* CaPbSn2O6 (P4/mmm): MACE-MPA-0 (machine-learned potential) (remark: without LO-TO splitting) top optical phonon 752 cm-1
* 1T-stannic selenide (P-3m1): LDA (remark: without LO-TO splitting) top optical phonon 242 cm-1
* Sc2AlY3N6 (P2/m): PBEsol (remark: without LO-TO splitting) top optical phonon 631 cm-1
* monoclinic disilver carbonate, (100) in-plane biaxial strain of +4.5%: r2SCAN (remark: without LO-TO splitting) top optical phonon 1488 cm-1
* iron dibromide, two-dimensional crystal, in-plane strain: +3%, biaxial: MACE-MPA-0 (machine-learned potential) (remark: without LO-TO splitting) top optical phonon 187 cm-1
* elemental gallium-I: PBE (remark: without LO-TO splitting) top optical phonon 219 cm-1; vs measured: highest zone-centre phonon 246 cm⁻¹ (Raman scattering)
* Sr2TiSnO6 (I4/m): PBE (remark: without LO-TO splitting) top optical phonon 753 cm-1
* Ba2TiWO6 (P4/mmm): SevenNet-l3i5 (machine-learned potential) (remark: without LO-TO splitting) top optical phonon 568 cm-1
* NbFeP (F-43m): PBEsol (remark: without LO-TO splitting) top optical phonon 327 cm-1
* iron monosulfide (P6_3/mmc): PET-OMat-S (machine-learned potential) (remark: doubtful: it relaxed to a cell whose proportions differ from the given one's by over 8%; without LO-TO splitting) top optical phonon 347 cm-1
* Al2SeS (P-6m2), +1.6% biaxial strain in the (0001) plane: PBE+D3(BJ) (remark: without LO-TO splitting) top optical phonon 474 cm-1
* rutile-type ruthenia: LDA (remark: without LO-TO splitting) top optical phonon 742 cm-1; vs measured: highest zone-centre phonon 716 cm⁻¹ (rutile, single crystal, B2g, highest of Raman-active modes only, Raman scattering)